Calculated properties

Cd3HgSeTe3 (R3m, #160)
functional: DFT (LDA)
Hill-averaged shear modulus GH: 15.01 GPa
Young's modulus (Voigt–Reuss–Hill average): 40.71 GPa
elastic stiffness constant C11: 71.87 GPa
elastic stiffness constant C12: 37.39 GPa
elastic stiffness constant C13: 32.86 GPa
elastic stiffness constant C33: 75.27 GPa

TaPtAl (F-43m)
functional: DFT-HSE06
theoretical Eg: 1.21 eV

CaPtNiSi2 (I-4m2, #119)
functional: DFT-r2SCAN
D_calc: 7.130 g cm⁻³
average nearest-neighbor distance: 2.530 angstrom
lattice constant a: 4.068 angstrom
lattice parameter c: 9.850 angstrom
mean distance d_avg of the 4 nearest atoms from the Ni site: 2.380 angstrom

Pd3Si (Pm-3m, #221), at the lattice parameters of Ni3Si
functional: HISS
theoretical Eg: 0.00 eV

Na2BaSiS4 (I-42m, #121)
functional: DFT-PBEsol
atomic volume: 24.0 Å3/atom

BaSrCu4 (P6/mmm, #191)
functional: PET-OMat-S (machine-learned potential)
minimum optical phonon frequency ω_min at the Γ point (imaginary modes negative): 71.65 cm-1

Ca2MgTe2S (Immm, #71)
functional: DFT-PBEsol
remark: without LO-TO splitting
highest Γ-point phonon frequency: 241 cm-1

CsLiZnS2 (I-4m2, #119)
functional: DFT-r2SCAN
enthalpy of formation: -1.35 eV per atom

InGaN2 (R-3m, #166), pressurized to 1.5 GPa
functional: DFT-HSE06
theoretical Eg (direct): 1.884 eV
expt.: In0.5Ga0.5N (alloy, wurtzite, P63mc): band gap 1.75 eV (film, 295 K, optical absorption)

TiNbRu (I4mm, #107)
functional: DFT-PBEsol
enthalpy of formation: -0.42 eV per atom

YSc2Pd3 (P4/mmm, #123)
functional: rev-vdW-DF2
atomic volume: 18.9 Å3/atom

SrCaSSe (R3m, #160)
functional: DFT-PBEsol
theoretical Eg: 2.00 eV

RuB (P63/mmc, #194)
functional: DFT (LDA)
electronic density of states near the Fermi level (within about 0.2 eV): 0.260 states/eV per atom
⟨vF⟩: 6.601 10⁵ m/s

SiC (P3m1, #156), ε_biax = +1.5% in the (11-20) plane
functional: GFN1-xTB (tight binding)
atomic volume: 11.5 Å3/atom
expt.: unstrained SiC (R3m): volume 10.33 Å³/atom (diffraction)

SrLa2O4 (Fd-3m)
functional: DFT-r2SCAN
minimum optical phonon frequency ω_min at the Γ point (imaginary modes negative): 60.93 cm-1

TaNiTi2 (P4/mmm, #123)
functional: DFT-PBEsol
electronic density of states near the Fermi level (within about 0.2 eV): 0.916 states/eV per atom
⟨vF⟩: 3.008 10⁵ m/s
Hill-averaged shear modulus GH: 34.68 GPa
Young's modulus (Voigt–Reuss–Hill average): 97.10 GPa
elastic stiffness constant C11: 243.2 GPa
elastic stiffness constant C12: 110.3 GPa